Computed values

| Compound | Space group | Case | Functional | Mean atomic volume [Å3/atom] | observed |
|---|---|---|---|---|---|
| MoN2 | P-6m2 | - | vdW-DF-cx | 9.4 | - |
| tetragonal NaPtAgGe₂ | No. 119 | - | SevenNet-0 (machine-learned potential) | 20.1 | - |
| tetragonal ordered Cd₀.₅Mg₀.₅Se | No. 123 | - | HSE06 | 21.9 | - |
| orthorhombic Cd₃S₂Se | No. 44 | - | LDA | 24.8 | - |
| CsMgAuSe2 | P2/c | - | r2SCAN | 30.2 | - |
| TiTaWRh | F-43m | - | LDA | 15.1 | - |
| Cr3N | P6322 | -4.5% biaxial strain in the (0001) plane | LDA | 9.3 | - |
| orthorhombic ZrTiGe₂O₈ | No. 71 | pressure: 5 GPa | HSE06 | 10.2 | - |
| monoclinic Ta₂Nb₄Mo₃W₃ | No. 8 | - | SevenNet-l3i5 (machine-learned potential) | 17.1 | - |
| trigonal SnPAsO₆ | No. 149 | - | HSE06 | 11.6 | - |
| tetragonal RbCaH₂F | No. 123 | uniaxial strain ε = +0.8% along [100] | PET-MAD-S 1.6+D3(BJ) (machine-learned potential) | 17.8 | - |
| rhombohedral VMo₂CrO₆ | No. 146 | pressure: 4 GPa | HSE12s | 9.4 | - |
| monoclinic CdHgZn₂TeSe₃ | No. 8 | - | PET-OMat-S (machine-learned potential) | 28.4 | - |
| K2BaPtO4 | I-4m2 | - | MACE-MPA-0 (machine-learned potential) | 18.4 | - |
| tetragonal RbNaCdSnS₄ | No. 82 | - | PBEsol | 26.9 | - |
| tetragonal FrGaO₂ | No. 122 | -3.6% (001) biaxial strain | PBEsol | 17.8 | - |
| L12 TiIr₃ | No. 221 | - | rev-vdW-DF2 | 14.3 | volume 14.36 Å³/atom (diffraction) |
| orthorhombic W₂IrCuAl₂ | No. 22 | - | HSE06 | 14.9 | - |
| monoclinic ScSb₃Se₄TeS | No. 6 | - | r²SCAN+D3(BJ)-ATM | 27.2 | - |
| orthorhombic InVO₄ | No. 63 | - | PBEsol | 13.6 | volume 13.53 Å³/atom (diffraction) |
| rhombohedral Co₂Ag₃ | No. 166 | - | EAM (force field) | 14.8 | - |
| K2NaI3 | Immm | - | HSE06 | 41.7 | - |
| BiTe | Fm-3m | - | PBEsol | 32.7 | volume 33.85 Å³/atom (diffraction) |
| tetragonal ordered Mg₀.₂₅Cd₀.₇₅ | No. 139 | - | r2SCAN | 21.3 | Mg0.25Cd0.75 (P63/mmc): volume 21.22 Å³/atom (diffraction) |
| tetragonal PbSe₂ | No. 140 | - | PBEsol | 26.2 | - |
| hexagonal MgHfZn₄ | No. 191 | - | r²SCAN+D3(BJ)-ATM | 16.3 | - |
| orthorhombic ordered GeSe₀.₅S₀.₅ | No. 26 | - | rVV10 | 23.6 | - |
| Li2O | Fm-3m | -3% biaxial strain in the (110) plane | PET-OMat-S (machine-learned potential) | 7.9 | unstrained Li2O (Fm-3m): volume 8.19 Å³/atom (diffraction) |
| orthorhombic SiO₂ | No. 20 | - | PBEsol | 15.3 | volume 15.08 Å³/atom (diffraction) |
| hexagonal WN | No. 186 | - | TPSS | 11.7 | WN (P-6m2): volume 10.23 Å³/atom (diffraction) |
| CoCrO3 | R-3 | - | revPBE0 | 9.1 | - |
| rhombohedral HfNbC₂ | No. 166 | +1% (11-20) biaxial strain | r2SCAN | 12.0 | - |